| compound | symmetry | system | method | remark | result | experimental value |
|---|---|---|---|---|---|---|
| Ta2Se3 | P21/m | - | DFT-r2SCAN | - | unit cell dimension a 6.614 Å; lattice constant b 3.425 Å; unit cell dimension c 9.271 Å; crystallographic density Dx 9.778 g/cm^3; mean nearest-neighbour distance 2.574 Å; conventional unit cell angle β 104.4 degrees | a = 6.495, b = 3.408, c = 9.206 Å (cell quoted from ICSD 42982, on the paper's own axes), density = 10.04 g/cm³ (Mo2S3 type, X-ray density, X-ray diffraction) |
| β-Ga2O3 | C2/m | biaxial ε∥ = -1.2%, (100) plane | DFT-r2SCAN | without LO-TO splitting | top zone-centre optical mode 774 cm-1 | unstrained Ga2O3 (β, C2/m): highest zone-centre phonon = 772 cm⁻¹ (298 K, Ag(10), highest Raman-active mode) |
| BaCu2SiSe2Te2 | C2 | - | r2SCAN+rVV10 | - | E_f -0.71 eV/atom | - |
| CuCrO2 | Cmcm | uniaxial [100] strain of +1.5% | optPBE-vdW | - | mean atomic volume 11.2 Å3/atom | unstrained CuCrO2 (R-3m): volume = 10.91 Å³/atom (diffraction) |
| Cs2CdSnBr6 | Fm-3m | - | PET-OMat-S (machine-learned potential) | - | G_Hill 8.54 GPa; modulus of elasticity (Hill average) 22.67 GPa; single-crystal elastic constant C11 40.01 GPa; single-crystal elastic constant C12 12.81 GPa; single-crystal elastic constant C44 6.20 GPa; Poisson's ratio (Hill) 0.327 | - |
| Ba2AlNbO6 | Fm-3m | pressurized to 1.5 GPa | DFT-PBEsol | without LO-TO splitting | top zone-centre optical mode 769 cm-1 | - |
| Pb2CdSe2Te | P3m1 | - | BEEF-vdW | - | electron effective mass 0.21 m_0 | - |
| Li2ZrSe3 | C2/m | - | DFT-PBEsol | doubtful | relative permittivity εr (electronic contribution, averaged over directions) 9.528; static refractive index n(0) averaged over directions 3.087 | - |
| ZrV3C4 | Pmm2 | keeping the TiV3C4 lattice | DFT-r2SCAN | - | lowest Γ-point phonon frequency excluding acoustic modes (imaginary reported as negative) 107.4 cm-1 | - |
| InB4N5 | Imm2 | pressurized to 3 GPa | DFT-PBEsol | - | mean atomic volume 7.2 Å3/atom | - |
| CuAu-ordered CuInS2 | P-4m2 | - | DFT-HSE06 | - | calculated direct band gap 1.156 eV | CuInS2 (I-42d): band gap = 1.5 eV (optical absorption and thermoreflectance) |
| Pb3Zn3SeTe5 | P3m1 | pressurized to 1.5 GPa | B1WC | - | calculated direct band gap 1.148 eV | - |
| Cs2SbO3F | I4mm | - | r2SCAN+D3(BJ) | doubtful | electron effective mass 0.50 m_0 | - |
| MgLaZnIn2 | I-4m2 | - | DFT-PBEsol | - | E_f -0.35 eV/atom | - |
| TeO3 | R-3c | - | DFT-PBEsol | - | mean atomic volume 11.7 Å3/atom | volume = 11.35 Å³/atom (diffraction) |
| BaCuAs | P-6m2 | keeping the BaCuP lattice | PET-OMAD-S (machine-learned potential) | - | lowest Γ-point phonon frequency excluding acoustic modes (imaginary reported as negative) 110.2 cm-1 | - |
| Pd4Au | Immm | +0.5% biaxial strain in the (010) plane | DFT-PBEsol | - | electronic density of states near the Fermi level (within about 0.2 eV) 1.815 states/eV per atom; strain energy per atom 0.299 meV per atom; ⟨σ∥⟩ (tension positive) 0.525 GPa | - |
| Nb2AlC | R-3m | - | PBEsol+DMFT | - | highest long-lived on-site d-electron moment in the paramagnetic (PM) phase 0.099 Bohr magnetons; maximum equal-time d-shell moment 1.697 Bohr magnetons; quasiparticle mass renormalisation 1.083 | - |
| SrHg2In2 | I4/mmm | - | DFT-HSE06 | - | lowest Γ-point phonon frequency excluding acoustic modes (imaginary reported as negative) 36.20 cm-1 | - |
| Ag5Sn | C2 | biaxial ε∥ = -1%, (100) plane | DFT-PBEsol | - | mean atomic volume 17.5 Å3/atom | - |
| Na2PoI6 | I4/m | - | DFT-PBEsol | without LO-TO splitting | top zone-centre optical mode 149 cm-1 | - |
| MgLuNO | P4/mmm | - | HSE12s | - | calculated direct band gap 2.347 eV | - |
| In3Al3P2Sb4 | P3m1 | at 1.5 GPa | DFT-r2SCAN | - | unit cell dimension a 4.297 Å; unit cell dimension c 21.27 Å; crystallographic density Dx 4.757 g/cm^3; mean nearest-neighbour distance 2.570 Å; shortest Al nearest-neighbour distance 2.367 Å; longest Al–neighbour distance in the first coordination sphere 2.661 Å | - |
| CsYIn2BrCl5 | P1 | - | DFT-PBEsol | - | electron effective mass 0.90 m_0 | - |